Q: What does r²SCAN+rVV10 give for Zr₂Ag in #139?
A: The energy of formation is -0.10 eV/atom.

Task: estimate the the study of a defect (r²SCAN, against HSE06's band edges) result for Zn_{Bi} in Bi₂TeO₆ in #64.
Answer: defect's formation energy in mid-gap, under the growth that favours it 1.77 eV

Task: estimate the r²SCAN result for a (100)-oriented surface of Lu₂Mo₃O₁₂ in #60.
Answer: adsorption energy of whole H2 in r2SCAN -0.17 eV

Task: estimate the r²SCANh result for ThOTe in P4/nmm.
Answer: volume 24.4 Å³/atom
In experiments on it, the volume is 21.27 Å³/atom (100 K, diffraction).